Compound, Symmetry, System, Functional, Result, experimental value
In3GeO6, R-3, -, r²SCAN, product of λ and the phonons' mean square energy in r2SCAN 591 meV²; logarithmic mean energy of the phonons that couple 34.8 meV, -
Ga2TeSe2, I41md, -, "derived from AMSET without the carriers' screening of phonons (r²SCAN's bands fitted to HSE06's, with spin-orbit coupling), and from the phonons' Boltzmann equation (r²SCAN+rVV10)", peak figure of merit with electrons at 600 K for the lattice scaled from 300 K 0.563, -
Ti2SiAs3, P-4m2, -, r²SCAN, "London penetration depth without defects 67 nm; coherence length without defects in r2SCAN, with any correction for spin-orbit coupling 967 nm; product of λ and the phonons' mean square energy in r2SCAN, with any correction for spin-orbit coupling 229 meV²; logarithmic mean energy of the phonons that couple in r2SCAN, with any correction for spin-orbit coupling 18.6 meV", -
Sc4TaN5, C2/m, (31-2) surface, r²SCAN, surface energy 1.46 J/m2, -
CuCd2GaTe4, I-42m, -, HSEsol, calculated least direct gap 1.34 eV; calculated band gap with spin-orbit coupling 1.06 eV; density 5.97 g/cm³; energy above competing phases 21 meV/atom, -
Y2Pt, Pnma, -, r²SCAN, density 8.20 g/cm³; energy above competing phases -18 meV/atom; cohesive energy 5.64 eV/atom; states at Fermi level 0.93 per eV per atom, -
Gd3FeO6, Cmc21, -, r²SCAN, "largest longitudinal piezoelectric strain coefficient 2.0 pC/N; largest longitudinal piezoelectric stress coefficient 0.22 C/m²; largest transverse coefficient e31,f of a clamped film 0.28 C/m²; hydrostatic piezoelectric coefficient 0.343 pC/N; least principal strain coefficient in a field along the polar axis -1.3 pC/N; largest piezoelectric shear coefficient 4.6 pC/N", -
Ca5Zr3F22, P21212, -, r²SCAN, energy of formation -4.18 eV/atom, -
TiW, Fd-3m, -, r²SCAN, shear modulus 53 GPa; Young's modulus 144 GPa, -
K2Zn3O4, C2/c, (010) surface, r²SCAN, surface energy 0.56 J/m2, -
Sc11Ni4Al9, Cmmm, -, r²SCAN, net moment 0.00 μB/atom, -
L21 Co2HfSn, -, -, r²SCAN, largest atomic moment 1.23 μB; magnetisation 0.39 T; size of the spin polarisation at Fermi level 100 %; lead of parallel spins over the best other order 128 meV per magnetic atom, "net moment = 0.502 μB/atom (or 2.15 when corrected for impurity phases, extrapolated to 0 K, by SQUID magnetometry, on an arc-melted, annealed sample)"